DFT results

NdTa2O6 (Pmma)
functional: r2SCAN
average volume per atom: 13.6 Å3/atom

calcite-type CrBO3
functional: r2SCAN
average volume per atom: 8.6 Å3/atom
lab value: volume 8.59 Å³/atom (diffraction)

NaAl2TaN4 (R-3m)
functional: r2SCAN
average volume per atom: 11.4 Å3/atom

tetragonal Cd4BeTe5 (I-4)
functional: r2SCAN+rVV10
average volume per atom: 31.7 Å3/atom

rhombohedral Sc2Se3 (R-3m)
functional: r2SCAN
average volume per atom: 25.0 Å3/atom

trigonal Ti4N3Cl2 (P-3m1)
functional: vdW-DF3-opt2
average volume per atom: 12.3 Å3/atom

Ga4GeS4 (Pa-3)
functional: HSEsol
average volume per atom: 20.6 Å3/atom

trigonal HfAl4C4 (P-3m1)
functional: r2SCAN
average volume per atom: 11.7 Å3/atom

trigonal Li5Au5Sb (P3m1)
functional: r2SCAN+rVV10
average volume per atom: 16.4 Å3/atom

NiO2 (Pa-3)
functional: r2SCAN+U
average volume per atom: 9.1 Å3/atom

rhombohedral Sc4Mo3 (R-3)
functional: r2SCAN
average volume per atom: 19.6 Å3/atom

monoclinic BaCa2Cd4Zn2P6 (C2/m)
functional: r2SCAN
average volume per atom: 22.5 Å3/atom

tetragonal Ta2Zn3Al14Ge (I4/mmm)
functional: r2SCAN
average volume per atom: 15.7 Å3/atom

monoclinic BS (P2/m)
functional: r2SCAN
average volume per atom: 13.8 Å3/atom

BiTe2 (C2/m)
functional: r2SCAN+rVV10
average volume per atom: 35.1 Å3/atom

Ba2Pt2PbGe (P21)
functional: r2SCAN
average volume per atom: 29.1 Å3/atom

K2Na2BeP2 (C2/m)
functional: r2SCAN
average volume per atom: 28.4 Å3/atom

orthorhombic Si2B2O7 (Pmn21)
functional: r2SCAN
average volume per atom: 11.2 Å3/atom

monoclinic SnSe (P21/m)
functional: HSE06
average volume per atom: 27.4 Å3/atom
lab value: SnSe (Fm-3m): volume 27.27 Å³/atom (diffraction)

Ru2Al4Si (Pnma)
functional: r2SCAN
average volume per atom: 15.2 Å3/atom

orthorhombic ScSbSe3 (Pnma)
functional: r2SCAN+rVV10
average volume per atom: 26.3 Å3/atom

rhombohedral Li2HfNbIrPtGa2 (R3m)
functional: r2SCAN
average volume per atom: 14.9 Å3/atom

tetragonal Be2SiC2 (P42/nmc)
functional: r2SCAN
average volume per atom: 8.2 Å3/atom

orthorhombic CaB4 (Pnma)
functional: r2SCANh
average volume per atom: 9.8 Å3/atom